crystal & space group & case & method & remark & result & experiment \\
\hline
LiCrO$_{2}$ & #12 & - & PBEsol & - & lattice constant a 4.853 Å; lattice constant b 2.905 Å; lattice constant c 5.078 Å; density 4.455 g/cm³; mean distance to the nearest neighbour 2.002 Å; β of the conventional cell 108.8 ° & - \\
Rb$_{6}$ClBr$_{5}$ & #12 & under biaxial strain of +1% in the (100) plane, other dimensions fixed & r²SCAN & - & energy relative to the unstrained cell 0.770 meV/atom; mean in-plane stress, positive in tension 0.409 GPa & - \\
Al$_{2}$AsSb & #123 & at 4 GPa & r²SCAN & doubtful & mean Fermi velocity 6.171 10⁵ m/s & - \\
BaPbSn$_{2}$O$_{6}$ & #25 & - & TPSS & - & calculated band gap 1.13 eV & - \\
TiNbCN & #160 & constrained to the CrNbCN lattice & r²SCAN & - & density of states within about 0.2 eV of the Fermi level 0.341 states/eV per atom & - \\
HfSSe & P3m1 & P3m1 order with 50% unlike pairs & MACE-MPA-0+D3(BJ) (machine-learned potential) & - & energy relative to the P3m1 order with 38% unlike pairs -7.018 meV/atom & - \\
CdIn$_{2}$SiO$_{6}$ & #187 & - & MACE-MPA-0 (machine-learned potential) & - & lowest optical phonon at the zone centre (negative if imaginary) -174.4 cm⁻¹ & - \\
CdZnTe$_{2}$ & #156 & ε$_{biax}$ = +1.5% in the (0001) plane & bond-order (force field) & - & lowest optical phonon at the zone centre (negative if imaginary) 62.62 cm⁻¹ & - \\
AlB$_{3}$N$_{4}$ & #187 & - & rev-vdW-DF2 & - & energy of formation -0.68 eV/atom & - \\
Ga$_{6}$Se$_{5}$S & #8 & - & r2SCAN+D3(BJ) & doubtful & mean electron mass 0.17 m_e & - \\
WMo$_{3}$N$_{4}$ & #187 & - & PET-MAD-S 1.6 (machine-learned potential) & - & volume 10.1 Å³/atom & - \\
BaEuNi$_{4}$P$_{4}$ & #12 & under biaxial strain of +2.4% in the (100) plane, other dimensions fixed & PBEsol & - & mean distance to the nearest neighbour 2.430 Å; shortest distance from P to its first shell of neighbours 2.210 Å; longest distance from P to its first shell of neighbours 2.309 Å & - \\
MgMnS$_{2}$ & #115 & - & AM05+U & - & volume 22.6 Å³/atom & - \\
bct In & - & - & rSCAN & - & density of states within about 0.2 eV of the Fermi level 0.442 states/eV per atom; mean Fermi velocity 15.22 10⁵ m/s & - \\
LiCuH$_{2}$ & #123 & - & r²SCAN & - & density of states within about 0.2 eV of the Fermi level 0.115 states/eV per atom & - \\
FeB-type TiSi & Pnma & - & r²SCAN & - & bulk modulus 155 GPa & - \\
AuNi$_{3}$ & #166 & - & PBE & - & density of states within about 0.2 eV of the Fermi level 1.426 states/eV per atom; mean Fermi velocity 2.383 10⁵ m/s; spin polarisation near the Fermi level -74.43 %; largest spin moment on one atom 0.671 μB & - \\
Ti$_{4}$TaGa$_{4}$Al & #12 & -1% uniaxial deformation along [001] & SevenNet-l3i5 (machine-learned potential) & - & volume 16.0 Å³/atom & - \\
In$_{2}$GaAlSe$_{6}$ & #146 & +0.75% uniaxial deformation along [0001] & PBEsol & - & energy relative to the unstrained cell 0.327 meV/atom; uniaxial stress, positive in tension 0.645 GPa & - \\
CdZn$_{3}$S$_{4}$ & #156 & [0001] axis strained by +2.4%, remaining dimensions unchanged & PBEsol0 & - & calculated band gap 3.01 eV & Cd0.25Zn0.75S (alloy, P63mc): band gap 3.2 eV (film, optical absorption) \\
Sr$_{2}$HfZrO$_{6}$ & #127 & - & MACE-MPA-0 (machine-learned potential) & - & volume 14.2 Å³/atom & - \\
zinc-blende BP & F-43m & - & PBE0 & - & calculated band gap 2.82 eV & band gap 2.0 eV (adamantine, 300 K) \\
MgSn$_{2}$O$_{3}$ & #11 & [010] axis strained by +2.4%, remaining dimensions unchanged & r2SCAN+rVV10 & - & calculated band gap 1.59 eV & - \\
RhCo & #187 & under biaxial strain of +3% in the (0001) plane, other dimensions fixed & rev-vdW-DF2 & - & density of states within about 0.2 eV of the Fermi level 1.210 states/eV per atom; mean Fermi velocity 3.325 10⁵ m/s; spin polarisation near the Fermi level -16.70 %; largest spin moment on one atom 1.941 μB; energy relative to the unstrained cell 34.63 meV/atom; mean in-plane stress, positive in tension 13.91 GPa & - \\
AuCo$_{4}$In$_{3}$ & #187 & at 2.5 GPa & PBE & - & net moment 0.86 μB/atom & - \\
SbFeO$_{2}$F$_{2}$ & #15 & ε$_{biax}$ = +1% in the (100) plane & SevenNet-0 (machine-learned potential) & - & volume 14.0 Å³/atom & unstrained SbFeO2F2 (C2/c): volume 13.15 Å³/atom (293 K, diffraction) \\
P$_{4}$O$_{4}$SeTe & #12 & - & PBE+D3(BJ) & - & mean distance from the P site to its first shell of neighbours 2.402 Å & - \\
In$_{2}$ScAlN$_{4}$ & #160 & ε$_{biax}$ = -1% in the (0001) plane & SevenNet-0 (machine-learned potential) & - & energy relative to the unstrained cell 2.700 meV/atom; mean in-plane stress, positive in tension -3.753 GPa & - \\
GaAl$_{5}$N$_{6}$ & #156 & - & PBEsol & - & energy of formation -1.35 eV/atom & - \\
FePt$_{3}$Ni$_{2}$ & #47 & ε$_{biax}$ = +1% in the (001) plane & EAM (force field) & - & energy relative to the unstrained cell 2.127 meV/atom; mean in-plane stress, positive in tension 2.694 GPa & - \\
fcc Cs & - & - & PBE & - & volume 116.8 Å³/atom & Cs (Im-3m): volume 111.66 Å³/atom (78 K, diffraction) \\
delta′-NbN & #194 & initially NiAs-type & PBE & - & volume 10.9 Å³/atom & volume 10.55 Å³/atom (diffraction) \\